| formula | space group | system | theory | remark | result | expt. |
|---|---|---|---|---|---|---|
| LiBaSb (lithium barium antimonide) | Pnma | elements: metals | DFT-r2SCAN | - | energy of the cheapest swap of two unlike atoms 1.63 eV | - |
| rutile IrO₂ | - | - | DFT-PBEsol | - | volume 11 Å³ per atom | volume 10.68 Å³/atom (diffraction) |
| InAsSe | C2/m | - | optB86b-vdW | - | density 5.70 g/cm³; energy above competing phases 59 meV/atom; states at Fermi level 0.08 per eV per atom | - |
| Zr2ZnN | P63/mmc | slab: large | RPBE | +0.98 eV on another face | adsorption energy of H less that of OH by RPBE 1.27 eV | - |
| BiZr₄Te₃ (bismuth zirconium telluride) | Pmmn | - | r2SCAN+rVV10 | - | elongation of the equilibrium shape 1.02; flatness of the equilibrium shape 3.641; share of the equilibrium shape on its main form of face 59 %; mean surface energy of the equilibrium shape 0.53 J/m²; formation energy of a 5 nm particle -0.757 eV per atom; sphericity of the equilibrium shape 0.69 | - |
| TaAu intermetallic | P4/mmm | (110) slab | DFT-r2SCAN | - | surface energy 2.1 J/m² | - |
| InGa12Al3N16 | I-43m | - | DFT-r2SCAN | - | density 5.71 g/cm³; energy above competing phases 24 meV/atom; cohesive energy 4.65 eV/atom | - |
| Fe₃Co₄ intermetallic | I4/mmm | - | DFT-r2SCAN | - | density 8.48 g/cm³; energy above competing phases 113 meV/atom; cohesive energy 4.78 eV/atom; states at Fermi level 0.78 per eV per atom | - |
| ZnCd₂Te₂Se | Cmc2₁ | - | DFT-r2SCAN | - | density 5.65 g/cm³; energy above competing phases 32 meV/atom; cohesive energy 2.41 eV/atom | - |
| Ti5Sn3O | P63/mcm | - | DFT-r2SCAN | - | bulk modulus 129 GPa | - |
| SrZrN₂ (strontium zirconium nitride) | R-3m | - | DFT-r2SCAN | - | formation energy -1.6 eV per atom | - |
| ZnTi₃N₂ (zinc titanium nitride) | P6₃/mmc | dilute C solute | DFT-r2SCAN | - | heat of solution of C on N's site -1.81 eV; heat of solution of C on N's site at saturation -0.12 eV; change of volume by one atom of C on N's site 0.9 Å³ | - |
| rock-salt MnO | Fm-3m | (100) surface, on: cation | r2SCAN+U | - | adsorption energy of H2O on a metal or metalloid ion -0.53 eV; adsorption energy of NH3 on a metal or metalloid ion -0.54 eV; adsorption energy of H2O on a metal or metalloid ion less that of NH3 0.01 eV | - |
| ScTeBr | Pmmn | - | rev-vdW-DF2 | - | volume 30 Å³ per atom | - |
| Sc₃GaN₂ (scandium gallium nitride) | P6₃/mmc | - | r2SCANh | - | computed band gap 0.0 eV | - |
| CaAlTaO5 | C2/c | - | DFT-r2SCAN | - | net magnetic moment 0.0 μB per atom | - |
| La₃InC (lanthanum indium carbide) | Pm-3m | - | r2SCAN+rVV10 | - | surface energy of the lowest termination of the easiest face 0.69 J/m²; work function of the lowest termination of the easiest face 2.94 eV | - |
| Rb₂Te₅ (rubidium telluride) | C2/m | start: r²SCAN | G0W0@r2SCAN | - | least direct gap by G0W0 from r2SCAN 1.21 eV; excess of the least direct gap over the band gap by G0W0 from r2SCAN 0.26 eV | - |
| Pt₃Bi₂S₂ (platinum bismuth sulfide) | I2₁3 | (111) slab | DFT-r2SCAN | - | surface energy 0.7 J/m² | - |
| Ta₂₄B₆OTe₄₇ | Pm | spin-paired calculation | r2SCAN+rVV10 | - | density 8.50 g/cm³; cohesive energy 5.11 eV/atom; states at Fermi level 0.245 per eV per atom | - |
| MnTaO₄ (manganese tantalum oxide) | P-1 | - | DFT-r2SCAN | - | bulk modulus 177 GPa | - |
| ScGa₂ intermetallic | Imma | - | DFT-r2SCAN | - | shear modulus 56 GPa; Young's modulus 139 GPa | - |
| ZnBe2Te3 | Cc | (33-1) surface | DFT-r2SCAN | - | surface energy 0.4 J/m² | - |
| Ga2SnI8 | C2/m | - | r2SCAN+rVV10 | - | density 4.41 g/cm³; energy above competing phases 17 meV/atom; cohesive energy 2.45 eV/atom | - |
| α-Ti | P6₃/mmc | (10-11) slab | RPBE | - | adsorption energy of H by RPBE -1.03 eV; adsorption energy of OH by RPBE -2.28 eV; adsorption energy of H less that of OH by RPBE 1.26 eV | - |
| TiV₁₅O₂₄ (titanium vanadium oxide) | P1 | - | r2SCAN+U | the magnetic order is undecided | net magnetic moment 0.1 μB per atom | - |
| Cs3Tl(TeO3)2 | P-3 | - | DFT-HSE06 | - | formation energy -1.3 eV per atom | - |
| In3GaSb4 | P-43m | interstitial Mg | the study of a defect (r2SCAN+rVV10, against HSE06's band edges) | - | defect's formation energy in mid-gap, under the growth that favours it 0.90 eV; interstitial's formation energy in mid-gap, from its element 0.35 eV | - |
| GeAs4Te7 | P-3m1 | Ge on Te's site | r2SCAN+rVV10, against HSE06's band edges | - | defect's acceptor level, above the valence-band top 0.09 eV; defect's deepest level, from the nearer band edge 0.09 eV | - |
| ScTaGe (scandium tantalum germanide) | P4/nmm | - | DFT-PBEsol | - | volume 18 Å³ per atom | - |
| stannite-type ZnAg₂GeS₄ | - | - | DFT-r2SCAN | - | volume 21 Å³ per atom | - |
| LaAu₄In₂ intermetallic | I4/mmm | (103) slab | DFT-r2SCAN | - | work function 3.8 eV | - |